DFT results

Formula, Space group, Theory, Result, experiment
LiSi₂N₃, "Cc, #9", r2SCAN, theoretical band-gap energy 3.6 eV, "LiSi2N3 (Cmc21): optical gap 6.4 eV (the energy of exciton creation, at an unstated temperature, by diffuse reflectance)"
CuNbI6, P1, r2SCAN+rVV10, average volume per atom 35 Å³ per atom, -